formula & space group & system & theory & remark & result & lab value \\
\hline
Co$_{2}$Pb$_{3}$ & #164 & - & PET-OMat-S (machine-learned potential) & without LO-TO splitting & highest zone-center phonon 189 cm-1 & - \\
O$_{8}$Sr$_{2}$V$_{3}$ & #12 & - & MACE-MPA-0 (machine-learned potential) & - & volume 13.7 Å³/atom & - \\
CaIrO3-type MgO$_{3}$Si & - & - & PBEsol & - & volume 8.2 Å³/atom & MgO3Si (Pbca): volume = 10.42 Å³/atom (diffraction) \\
Co$_{6}$Fe$_{5}$Ga & #65 & - & PBEsol & - & longitudinal speed of sound in a polycrystal 6.284 km/s; transverse speed of sound in a polycrystal 3.382 km/s; elastic Debye temperature 504.2 K & - \\
PtCu6 & R-3 & - & GFN1-xTB (tight binding) & - & elastic constant C44 15.96 GPa; Poisson's ratio (Hill average) 0.394; longitudinal speed of sound in a polycrystal 3.431 km/s; transverse speed of sound in a polycrystal 1.434 km/s; elastic Debye temperature 199.0 K & - \\
C2H8ClNOPb & P-1 & - & rVV10 & - & electron effective mass 3.04 m_e & - \\
CoHfSi$_{2}$Ta & #119 & - & PBEsol & - & computed band gap 0.00 eV & - \\
BeCd$_{3}$SeTe$_{3}$ & #38 & - & PET-MAD-S 1.6 (machine-learned potential) & without LO-TO splitting & highest zone-center phonon 426 cm-1 & - \\
Ag$_{2}$Ir$_{5}$ & #139 & - & LDA & doubtful: it includes the strain energy of another functional's geometry & formation energy 0.14 eV/atom & - \\
α-CaF$_{2}$ & - & - & GLLB-SC & - & hole mass (harmonic mean over directions) 0.674 m_e & - \\
SrW2Se6 & C2/m & - & PBEsol & - & volume 26.3 Å³/atom & - \\
Bi$_{2}$O$_{2}$Se & #139 & - & PET-OMAD-S+D3(BJ) (machine-learned potential) & - & volume 17.6 Å³/atom & volume = 18.49 Å³/atom (diffraction) \\
CdO$_{3}$Si & #62 & - & optPBE-vdW & - & computed smallest direct gap 2.709 eV & CdO3Si (P21/c): band gap = 5.1 eV (powder, 10 K, synchrotron UV-VUV luminescence excitation edge) \\
C$_{6}$H$_{18}$N$_{8}$O$_{6}$S$_{2}$ & #2 & -3.6% biaxial strain in the (001) plane & HSE06+D3 & - & longest distance from N to its first shell of neighbours 1.020 Å; strain normal to the (001) plane 2.880 % & - \\
Co$_{4}$Cu$_{3}$Si & #139 & - & r2SCAN-L & doubtful: it relaxed to a cell whose proportions differ from the given one's by over 8% & magnetic moment 0.53 μB/atom & - \\
GeHfTi & #129 & +1% biaxial strain in the (110) plane & PET-OMAD-S (machine-learned potential) & - & volume 17.5 Å³/atom & - \\